| formula | space group | case | method | result | expt. |
|---|---|---|---|---|---|
| (NO)(PF₆) (nitrosonium hexafluorophosphate) | Pc | - | HSE06 | calculated smallest valence-to-conduction band separation at the same k-point 4.84 eV | - |
| LiW2O4Br5 | Cc | no spin | r2SCAN+rVV10 | calculated smallest valence-to-conduction band separation at the same k-point 0.63 eV | - |
| hexagonal gallium telluride | - | - | HSE06 | calculated smallest valence-to-conduction band separation at the same k-point 1.48 eV | GaTe (P63/mmc): smallest direct gap = 1.45 eV (film, optical transmission) |
| Na₂PdSe₂ | Cmc2₁ | - | vdW-DF-cx | calculated smallest valence-to-conduction band separation at the same k-point 1.16 eV | - |
| GaAl₄P₅ | Cmc2₁ | - | HSE06 | calculated smallest valence-to-conduction band separation at the same k-point 2.89 eV; calculated fundamental gap including spin–orbit effects 2.51 eV | - |
| Zn₂Si₅O₁₂ | P2₁2₁2₁ | - | HSE06 | calculated smallest valence-to-conduction band separation at the same k-point 5.84 eV | - |
| HgGaAlSiAs₄ | P4̄2₁m | - | HSE06 | calculated smallest valence-to-conduction band separation at the same k-point 1.36 eV; calculated fundamental gap including spin–orbit effects 1.26 eV; mass per unit volume 5.55 g/cm3; energy relative to competing phases 14 meV/atom | - |
| Al2CTe | Pna21 | - | HSEsol | calculated smallest valence-to-conduction band separation at the same k-point 2.18 eV; mass per unit volume 4.40 g/cm3; energy relative to competing phases 48 meV/atom | - |
| BePtS₂ | P4₂/mmc | - | HSE06 | calculated smallest valence-to-conduction band separation at the same k-point 2.56 eV | - |
| SrOs₃PtSb₁₂ | R3̄ | - | HSE06 | calculated smallest valence-to-conduction band separation at the same k-point 0.58 eV | - |
| beta-strontium bromide | Fm3̄m | - | HSE06 | calculated smallest valence-to-conduction band separation at the same k-point 5.64 eV | - |
| Hg₅Zn₇S₁₂ | I4̄ | - | r2SCANh | calculated smallest valence-to-conduction band separation at the same k-point 1.83 eV; calculated fundamental gap including spin–orbit effects 1.82 eV; mass per unit volume 5.82 g/cm3; energy relative to competing phases 21 meV/atom | - |